Calculated properties

We ran r²SCAN on Ag3Ga [P-6m2] and found that its phonon-limited resistivity at 300 K along the best direction in r2SCAN is 5.47 μΩ cm.

When monoclinic CuSi2P3 [Cc, #9] is calculated with r²SCAN, the lattice thermal conductivity in its best direction at 300 K by the Boltzmann equation in r2SCAN is 26.50 W/(m K).

When monoclinic Nd5Se7 [C2/m, #12] is calculated with r²SCAN, the volume is 28.7 Å³ per atom.

We ran r²SCAN+rVV10 on olivine-type SnMg2S4 and found that its bulk modulus is 57 GPa.

We ran r²SCAN on monoclinic Cu3LiGe [P21/m, #11] and found that its shear modulus is 43 GPa and its Young's modulus is 114 GPa.

When orthorhombic MoCa2O4 [Pbca, #61] is calculated with HSE06, the calculated least direct gap is 1.79 eV, the density is 4.36 g/cm³ and the energy above competing phases is 40 meV/atom.

When monoclinic AsTeS3 [P21/m, #11] is calculated with r²SCAN+rVV10, the volume is 24.5 Å³ per atom.

We ran HSE06 on monoclinic InZnAgSe3 [Cm, #8] and found that its calculated least direct gap is 0.92 eV, its calculated band gap with spin-orbit coupling is 0.90 eV, its density is 5.49 g/cm³ and its energy above competing phases is 19 meV/atom.

We ran r²SCAN on rhombohedral Ga2CaN2 [R-3m, #166] and found that its lattice thermal conductivity along a at 300 K by the Boltzmann equation in r2SCAN is 23.39 W/(m K), its lattice thermal conductivity along b at 300 K by the Boltzmann equation in r2SCAN is 23.39 W/(m K), its lattice thermal conductivity along c at 300 K by the Boltzmann equation in r2SCAN is 20.64 W/(m K), its free path beyond which half of the heat is carried at 300 K by the Boltzmann equation in r2SCAN is 50.9 nm, its mean lattice thermal conductivity with one isotope of each element at 300 K by the Boltzmann equation in r2SCAN is 23.34 W/(m K) and its share of the heat-carrying phonons' scattering that is by four-phonon collisions at 300 K by the Boltzmann equation in r2SCAN is 3.7 %.

We ran G0W0 from r²SCAN on tetragonal Mg2NF [I41/amd, #141] and found that its calculated least direct gap by G0W0 with spin-orbit coupling is 4.73 eV and its calculated excess of the least direct gap over the band gap by G0W0 with spin-orbit coupling is 0.10 eV.

When tetragonal ZnCu5P [P4/mmm, #123] is calculated with r²SCAN, the phonon-limited resistivity at 300 K along the best direction in r2SCAN is 10.23 μΩ cm, the ratio of the highest to the lowest resistivity by direction in r2SCAN is 1.00, the phonon-limited resistivity at 77 K by Ziman's formula in r2SCAN is 1.68 μΩ cm, the rise of the phonon-limited resistivity with temperature at 300 K in r2SCAN is 0.364 % per K, the Drude lifetime of the electrons at 300 K in r2SCAN is 10.7 fs and the plasma energy in r2SCAN is 6.68 eV.

When monoclinic Ir2Y6O [P21/c, #14] is calculated with r²SCAN, the density is 7.30 g/cm³, the energy above competing phases is 28 meV/atom, the cohesive energy is 5.87 eV/atom and the states at Fermi level is 0.78 per eV per atom.

We ran a fit to the RPA's screening (on r²SCAN's bands) on cubic CdSe [F-43m, #216] and found that its inverse range of the screening is 1.17 Å⁻¹.

When rhombohedral GaZnPS [R3m, #160] is calculated with r²SCAN, the calculated least direct gap is 2.34 eV.

We ran r²SCAN+rVV10 on K3SbS4 [I-43m] and found that its static permittivity is 7.3.

When β-MoZnO4 is calculated with r²SCAN, of the electrons alone, at long wavelengths, the birefringence is 0.237 and the refractive index is 2.337.

We ran r²SCAN on trigonal Ta2NiBa3O9 [P-3m1, #164] and found that its volume is 13.6 Å³ per atom. Experiment gives it a volume of 13.53 Å³/atom (diffraction).

When CoCu3Al4 [P4/mmm] is calculated with r²SCAN, the energy of formation is -0.30 eV per atom.

When B20 RuGe is calculated with G0W0 from r²SCAN, with spin-orbit coupling where it matters, at 300 K, the density-of-states mass of the holes by G0W0 is 4.25 mₑ.

We ran Boltzmann equation in the hybrid HSE06, with Ta's mass set to 24.3 on corundum-type Mg4Ta2O9 [P-3c1] (temperature: 300, grain: 20, mass of: Ta, mass: 24.3) and found that its share of the lattice thermal conductivity that is tunnelling between modes at 300 K by the Boltzmann equation in HSE06, with one element's mass changed is 9.29 %, its share of the heat-carrying phonons' scattering that is by four-phonon collisions at 300 K by the Boltzmann equation in HSE06, with one element's mass changed is 5.3 %, its free path beyond which half of the heat is carried at 300 K by the Boltzmann equation in HSE06, with one element's mass changed is 28.9 nm, its lattice thermal conductivity along a at 300 K by the Boltzmann equation in HSE06, with one element's mass changed is 9.44 W/(m K), its lattice thermal conductivity along b at 300 K by the Boltzmann equation in HSE06, with one element's mass changed is 9.44 W/(m K) and its lattice thermal conductivity along c at 300 K by the Boltzmann equation in HSE06, with one element's mass changed is 9.71 W/(m K).

We ran Boltzmann equation in r²SCAN+rVV10, with Hg's mass set to 132 on CuHg2AlTe4 [I-4] (temperature: 300, mass of: Hg, mass: 132.0) and found that its mean lattice thermal conductivity at 300 K by the Boltzmann equation in r2SCAN, with one element's mass changed is 1.43 W/(m K), its lattice thermal conductivity in its best direction at 300 K by the Boltzmann equation in r2SCAN, with one element's mass changed is 1.47 W/(m K), its lattice thermal conductivity in its worst direction at 300 K by the Boltzmann equation in r2SCAN, with one element's mass changed is 1.41 W/(m K), its ratio of the best direction's lattice thermal conductivity to the worst's at 300 K by the Boltzmann equation in r2SCAN, with one element's mass changed is 1.04, its mean lattice thermal conductivity with one isotope of each element at 300 K by the Boltzmann equation in r2SCAN, with one element's mass changed is 1.43 W/(m K) and its mean width of the phonons, as a share of their frequency, at 300 K by the Boltzmann equation in r2SCAN, with one element's mass changed is 3.93 %.

When orthorhombic Zr3S4 [Cmmm, #65] is calculated with r²SCAN, for the best-conducting or the mean polarisation (remark: above a zero of ε1 at 2.62 eV that is too damped to count), the energy of the lowest plasmon for the best-conducting or the mean polarisation is 20.30 eV.

We ran r²SCAN+D4 on monoclinic HfS2I2 [C2/m, #12] and found that its lattice thermal conductivity in r2SCAN with dispersion forces at 300 K in the best direction is 4.2 W/(m K).

We ran r²SCAN with independent particles and HSE06's gap on tetragonal In2CuPSe2 [I-4m2, #119] and found that its spread of the onset of absorption between polarisations is 0.05 eV, its electronic permittivity by independent particles is 8.68, its limiting solar efficiency of a film 500 nm thick is 29.9 % and its absorption coefficient at 589 nm is 7.11 per μm.